DFT results

HSE06 run on HfAg3NaTe4 (P-43m), uniaxial [001] strain of +1.6% finished: cell volume per atom = 33.3 Å3/atom
SevenNet-0 (machine-learned potential) run on ordered Nb3Al0.5Ga0.5 (P-4m2) finished: cell volume per atom = 17.6 Å3/atom
PET-OMat-S (machine-learned potential) run on Rh2NbZr2 (Immm) finished: cell volume per atom = 19.1 Å3/atom
r2SCAN run on Mn2U (Cmcm) finished: cell volume per atom = 13.9 Å3/atom; vs experiment: Mn2U (Fd-3m): volume 15.31 Å³/atom (diffraction)
PBEsol run on MnCr2TiSe6 (R3) finished: cell volume per atom = 18.9 Å3/atom
PBEsol run on InZnAsSe (R3m), (0001)-plane biaxial strain: +4.5% finished: cell volume per atom = 27.1 Å3/atom
MACE-MPA-0 (machine-learned potential) run on Ga4HgP4Te (R3m) finished: cell volume per atom = 23.2 Å3/atom
PBEsol run on VSn2O6 (P42/mnm) (remark: not the ground state) finished: cell volume per atom = 11.4 Å3/atom
rVV10 run on Zr5Se6Te4 (P-3m1) finished: cell volume per atom = 28.1 Å3/atom
MEAM (force field) run on L12 Co3V finished: cell volume per atom = 11.2 Å3/atom; vs experiment: Co3V (P6/mmm): volume 11.21 Å³/atom (diffraction)
rigid-ion Morse (force field) run on TiZrMg2O6 (R3), (11-20)-plane biaxial strain: +3% finished: cell volume per atom = 11.4 Å3/atom
r2SCAN run on MoNbBa2O6 (Fm-3m), 5 GPa (remark: not the ground state; doubtful) finished: cell volume per atom = 13.4 Å3/atom
PBEsol run on MnRuRhGe (F-43m), -2% biaxial strain in the (001) plane finished: cell volume per atom = 13.0 Å3/atom
WC run on VFeSb2O8F2 (P-1) finished: cell volume per atom = 12.8 Å3/atom
GFN1-xTB (tight binding) run on AlGa2P2As (I4/mmm) finished: cell volume per atom = 18.0 Å3/atom
r2SCAN run on Ba4RhAu (C2/m) finished: cell volume per atom = 46.6 Å3/atom
r²SCAN+D3(BJ) run on PtSnO4 (Cmmm), (100)-plane biaxial strain: -0.75% finished: cell volume per atom = 11.3 Å3/atom
r²SCAN+rVV10 run on melilite-type MnSr2Ge2OS6, NM calculation finished: cell volume per atom = 22.2 Å3/atom; vs experiment: MnSr2Ge2OS6 (P-421m): volume 23.42 Å³/atom (293 K, diffraction)
PET-MAD-S 1.6 (machine-learned potential) run on Sc5PTe4 (Immm) finished: cell volume per atom = 24.1 Å3/atom
PBEsol run on PdTa4 (I4/m), 7.5 GPa finished: cell volume per atom = 16.5 Å3/atom
rigid-ion Morse (force field) run on ilmenite-type zinc metagermanate (R-3) finished: cell volume per atom = 9.7 Å3/atom
r2SCAN run on Hg2MgPb3Te6 (Cmmm), 4 GPa finished: cell volume per atom = 29.2 Å3/atom
r2SCAN run on LaTaN2O (Fmmm), started as C2/m finished: cell volume per atom = 13.2 Å3/atom
TPSS run on L12 Pt3Ti, uniaxial [001] strain of +1% finished: cell volume per atom = 15.2 Å3/atom; vs experiment: unstrained Pt3Ti (Pm-3m): volume 14.80 Å³/atom (diffraction)
r²SCAN+D3(BJ) run on C14H14N4O4 (P-1), 2 GPa finished: cell volume per atom = 8.2 Å3/atom; vs experiment: C14H14N4O4 (P-1) at ambient pressure: volume 9.93 Å³/atom (298 K, diffraction)
PBEsol run on Al6InAs3Sb4 (R3m) finished: cell volume per atom = 27.2 Å3/atom
PBEsol run on ZrAl3-type InPd3, (001)-plane biaxial strain: -1% finished: cell volume per atom = 15.6 Å3/atom
HSEsol run on ThSi2-type BaGe2 (I41/amd) finished: cell volume per atom = 27.0 Å3/atom; vs experiment: volume 27.93 Å³/atom (diffraction)
r2SCAN run on La6AgAuO12 (C2/m), -1.5% biaxial strain in the (001) plane finished: cell volume per atom = 15.3 Å3/atom
MS0 run on PdTiSc2 (P4/mmm) finished: cell volume per atom = 19.4 Å3/atom
PBEsol run on Zr2Pr2O5S2 (I4/mmm), (001)-plane biaxial strain: -3% finished: cell volume per atom = 16.5 Å3/atom
r²SCAN+D3(BJ) run on C48H26N20 (P-1), 4.5 GPa finished: cell volume per atom = 8.8 Å3/atom; vs experiment: C48H26N20 (P-1) at ambient pressure: volume 10.90 Å³/atom (200 K, diffraction)